First-principles data

Bi3Mg4K2Cs2Sb (I4mm, tetragonal) / HSE / computed bandgap energy 1.05 eV
Mg2Al2S3Te2 (P-3m1), at 3 GPa / DD-RSH-CAM+SOC / computed bandgap energy 2.81 eV
GaAuTiSc (P4mm, tetragonal) / MACE-MPA-0 (machine-learned potential) / lowest ω_opt(Γ) (< 0 if imaginary) 77.57 cm^-1
GaHf2Sb3 (P-4m2, tetragonal) / AM05 (remark: doubtful: it includes the strain energy of another functional's geometry) / E_f -0.51 eV per atom
WC-type zirconium monotelluride / LDA / volume per atom 22.7 A^3/atom; vs experiment: volume 23.68 Å³/atom (diffraction)
Zn2AgZr3 (P4/mmm, tetragonal), biaxially strained by +1.6% in the (001) plane, cell otherwise fixed / r²SCAN / lowest ω_opt(Γ) (< 0 if imaginary) 77.88 cm^-1
AgKCsSb (P21/m, monoclinic) / HSE / volume per atom 38.7 A^3/atom
MgYNO (P4/mmm) / SCAN / volume per atom 12.6 A^3/atom
AlGe (Cmc21, orthorhombic) / TM (remark: doubtful: it includes the strain energy of another functional's geometry) / E_f 0.14 eV per atom
PbSc2 (P63/mmc, hexagonal) / MACE-MPA-0 (machine-learned potential) / E_f -0.36 eV per atom
VTiHfN3 (P3m1, trigonal), under biaxial strain of +1.6% in the (0001) plane / GGA-PBEsol / electronic DOS in a window of about ±0.2 eV centered on the Fermi energy 0.518 states/eV per atom / strain-induced change in total energy 7.082 meV per atom / average in-plane normal stress (+ tensile, − compressive) 7.040 GPa
Sn2CuPd (Fm-3m, cubic) / sX-LDA / computed bandgap energy 0.00 eV